Benchmark for C3H6MoN2O6 (P21/m)

Volume: calculated: r²SCAN+rVV10 10.35 Å³/atom; rVV10 10.57 Å³/atom | measured: 10.82 Å³/atom (173 K, diffraction)